Ti3AlCo4 (Im-3m) was studied in AM05, where its net moment equals 0.25 μB per atom.
Within PBEsol+SOC, TiCo2In (Fm-3m) (on the lattice of HfCo2In) is found to have a net moment of 0.27 μB per atom.
Within r²SCAN, BaMnSO (P2_1/m) (-1% biaxial strain in the (010) plane) is found to have a net moment of 0.00 μB per atom.
Within GGA-PBEsol, TiMnGa2 (P4/mmm) is found to have a net moment of 0.60 μB per atom.
DyV2O6 (P-31m) was studied in PBEsol+SOC, where its net moment equals 0.43 μB per atom.
Fe2CoGe (P4/mmm) (+0.5% biaxial strain in the (100) plane) was studied in r2SCAN+rVV10, where its net moment equals 1.81 μB per atom. Experiment gives unstrained Fe2CoGe (F-43m) a saturation moment per atom of 1.35 μB (polycrystal, 5 K, SQUID magnetometry at 5 T).
Within mBEEF, TiCo2Pt (P4/mmm) (remark: doubtful) is found to have a net moment of 0.47 μB per atom.
FeRuRh10 (C2/m) was studied in GGA-PBEsol (remark: not the ground state), where its net moment equals 0.26 μB per atom.